CaZnGe2O6 (C2/c): theory against experiment

Highest zone-center phonon (calculated without LO-TO splitting)
- lab: 850.6 cm⁻¹ (polycrystal, 298 K, Raman spectroscopy)
- calculated, DFT (r2SCAN): 875 cm⁻¹

Volume
- lab: 12.01 Å³/atom (298 K, diffraction)
- calculated, DFT (r2SCAN): 13.34 Å³/atom